Simulation summary

At the rev-vdW-DF2 level, ordered W0.5Mo0.5Se2 (space group Pmma, No. 51) shows a volume of 21 Å³/atom.

At the DFT-PBEsol level, MnCo3Ni (space group R3m) shows a volume of 10 Å³/atom.

Measurements on HfPtSi (Pnma) find a volume of 15.91 Å³/atom (diffraction). At the DFT (r2SCAN) level, HfPtSi (space group F-43m) shows a volume of 19 Å³/atom.

As measured, Ag2O (Pn-3m) has a volume of 17.98 Å³/atom (diffraction). At the DFT-PBEsol level, cubic silver oxide (space group Pn-3m, No. 224) shows a volume of 17 Å³/atom.

According to DFT-PBE, barium strontium titanium oxide (Ba2SrTi3O9) (space group Pmm2, No. 25) (-1% uniaxial strain along [010]) has a volume of 13 Å³/atom.

Measurements on unstrained BN (F-43m) find a volume of 5.91 Å³/atom (diffraction). According to DFT-PBEsol, w-boron nitride (+1% biaxial strain in the (11-20) plane) has a volume of 6 Å³/atom.

At the DFT (r2SCAN) level, lithium lanthanum titanium oxide (LiLaTi2O6) (space group I-42m, No. 121) (at 6 GPa) shows a volume of 11 Å³/atom.

Experimentally, Cu2O (Pn-3m) has a volume of 12.97 Å³/atom (diffraction). According to PBE+SOC, cuprite (cuprous oxide) has a volume of 13 Å³/atom.

At the PET-OMat-S (machine-learned potential) level, GeBiSbS4 (space group I-4m2, No. 119) shows a volume of 24 Å³/atom.

According to PET-MAD-S 1.6 (machine-learned potential), GST (Ge2Sb2Te5) (space group Cm, No. 8) has a volume of 32 Å³/atom.

Measurements on TiO2 (P42/mnm) find a volume of 10.39 Å³/atom (diffraction). At the DFT-PBE level, titanium dioxide-II (space group Pbcn, No. 60) shows a volume of 11 Å³/atom.

At the MACE-MPA-0 (machine-learned potential) level, intermetallic VMnFe4 (space group P-6m2, No. 187) (+3% biaxial strain in the (0001) plane) shows a volume of 12 Å³/atom.